Ta2N (I41/amd)
functional: DFT (PBEsol)
electronic DOS in a window of about ±0.2 eV centered on the Fermi energy: 0.397 states/eV per atom

SnCaLi2O4 (No. 164)
functional: DFT-LDA
remark: doubtful
electronic DOS in a window of about ±0.2 eV centered on the Fermi energy: 0.158 states/eV per atom

ReMoS2Se2 (No. 187), (0001)-plane biaxial strain: +0.5%
functional: r2SCAN+D3(BJ)
electronic DOS in a window of about ±0.2 eV centered on the Fermi energy: 0.515 states/eV per atom
ΔE vs. the undeformed cell: 0.440 meV/atom
direction-averaged in-plane stress σip (positive for tension): 0.756 GPa

HgSrBaP2 (No. 156)
functional: DFT (PBEsol)
heat of formation: -0.73 eV atom⁻¹

ZnMgO2 (No. 115), shear strain of +5.4% between the [100] and [001] directions
functional: DFT-LDA
ΔE vs. the undeformed cell: 7.643 meV/atom
shear stress component: 3.963 GPa

Zn4Cd4STe7 (No. 8), (100)-plane biaxial strain: +1%
functional: DFT (PBE)
largest Zn–ligand distance in the first coordination shell: 2.752 Å
perpendicular strain ε⊥ along the (100) normal: -1.027 %

LiSbSe2 (No. 8)
functional: DFT (PBEsol)
heat of formation: -0.63 eV atom⁻¹

NaKH4N2 (No. 6), at a pressure of 3 GPa
functional: PET-OMat-S (machine-learned potential)
volume: 10.8 Å³/atom

CuPdCo (No. 164)
functional: DFT (PBEsol)
heat of formation: 0.10 eV atom⁻¹

HfAlCrN3 (No. 107)
functional: DFT (PBE)
net magnetic moment μ: 0.40 μB per atom

NbTi2N3 (No. 164)
functional: DFT (PBEsol)
electronic DOS in a window of about ±0.2 eV centered on the Fermi energy: 0.448 states/eV per atom

CoRuMo2Ta4 (No. 166), (0001)-plane biaxial strain: +1%
functional: DFT (PBEsol)
calculated VBM–CBM gap: 0.00 eV

SnZrBa2O6 (No. 225), at a pressure of 6 GPa
functional: HSE06@PBE
calculated smallest direct gap: 6.551 eV
lab value: BaZr0.5Sn0.5O3 (alloy, Pm-3m) at ambient pressure: band gap = 4.2 eV (UV-vis diffuse reflectance at room temperature)

molybdenum disilicide (No. 191)
functional: DFT (PBEsol)
density of states at the Fermi level: 0.517 states/eV per atom
relative energy vs. the P6222 polymorph: 643.0 meV/atom

SnPbSi (C2/m)
functional: DFT (PBEsol)
mass density: 7.198 g/cm3
average nearest-neighbor distance: 2.591 Å
a: 17.45 Å
b-axis lattice constant: 3.612 Å
c lattice constant: 5.395 Å
β angle of the conventional unit cell: 106.2 °

zinc-blende aluminum phosphide
functional: DFT (PBEsol)
one-third of the trace of the high-frequency dielectric tensor: 8.320
orientationally averaged refractive index in the long-wavelength limit: 2.884
double refraction (ne − no): 0.000
lab value: electronic permittivity = 7.5 (zinc-blende), refractive index = 2.85 (at 630 nm)